Simulation summary

CrMoN<sub>5</sub>W<sub>3</sub> in No. 156 by SevenNet-l3i5 (machine-learned potential) → G<sub>Hill</sub> 74.37 GPa, Young's modulus E in the Hill approximation 208.4 GPa, stiffness matrix element C11 500.0 GPa, stiffness matrix element C12 313.8 GPa, stiffness matrix element C13 221.7 GPa, stiffness matrix element C33 662.0 GPa
AlGa<sub>2</sub>In<sub>2</sub>P<sub>5</sub> in No. 160 by GFN1-xTB (tight binding) → G<sub>Hill</sub> 32.14 GPa, Young's modulus E in the Hill approximation 83.69 GPa, stiffness matrix element C11 115.4 GPa, stiffness matrix element C12 49.73 GPa, stiffness matrix element C13 42.03 GPa, stiffness matrix element C33 136.5 GPa
Cu<sub>2</sub>HfMgSe<sub>4</sub> in No. 164 by MACE-MPA-0 (machine-learned potential) → G<sub>Hill</sub> 10.37 GPa, Young's modulus E in the Hill approximation 29.14 GPa, stiffness matrix element C11 54.77 GPa, stiffness matrix element C12 31.37 GPa, stiffness matrix element C13 44.69 GPa, stiffness matrix element C33 185.7 GPa
Ge<sub>2</sub>TiZr in No. 123 by PET-OMAD-S (machine-learned potential) → G<sub>Hill</sub> 44.49 GPa, Young's modulus E in the Hill approximation 118.2 GPa, energy difference ΔE with respect to the P-6m2 phase 51.33 meV atom⁻¹
wurtzite zinc oxide in No. 186 by MACE-MPA-0 (machine-learned potential) → G<sub>Hill</sub> 40.12 GPa, Young's modulus E in the Hill approximation 109.2 GPa, stiffness matrix element C11 189.8 GPa, stiffness matrix element C12 111.6 GPa, stiffness matrix element C13 94.09 GPa, stiffness matrix element C33 202.2 GPa [measured: shear modulus 45.6 GPa (ceramic, pore-free), Young's modulus 123 GPa, C11 209.7 GPa (single crystal, 300 K), C12 118 GPa (wurtzite, single crystal), C13 105.1 GPa (single crystal, 300 K), C33 209.5 GPa (300 K)]
Zr2AlN in P63/mmc by PET-OMat-S (machine-learned potential) → G<sub>Hill</sub> 83.43 GPa, Young's modulus E in the Hill approximation 205.4 GPa, stiffness matrix element C11 234.7 GPa, stiffness matrix element C12 75.95 GPa, stiffness matrix element C13 76.87 GPa, stiffness matrix element C33 218.0 GPa
4H-ZnS in P63mc, started as P63mc (form 1) by Stillinger-Weber (force field) → G<sub>Hill</sub> 22.20 GPa, Young's modulus E in the Hill approximation 60.94 GPa, stiffness matrix element C11 110.9 GPa, stiffness matrix element C12 65.03 GPa, stiffness matrix element C13 63.13 GPa, stiffness matrix element C33 111.4 GPa [measured: ZnS (F-43m): Young's modulus 74.5 GPa (Cleartran grade); ZnS (sphalerite, F-43m): shear modulus 32.3 GPa]
cobalt (Co) in No. 225 by PET-OMat-S (machine-learned potential) → G<sub>Hill</sub> 97.31 GPa, Young's modulus E in the Hill approximation 244.9 GPa, stiffness matrix element C11 240.8 GPa, stiffness matrix element C12 132.8 GPa, stiffness matrix element C44 144.3 GPa [measured: Young's modulus 199.7 GPa (β (fcc), 298 K), C11 225 GPa (298 K), C12 160 GPa (298 K), C44 92 GPa (298 K); Co (P63/mmc): shear modulus 76.532 GPa]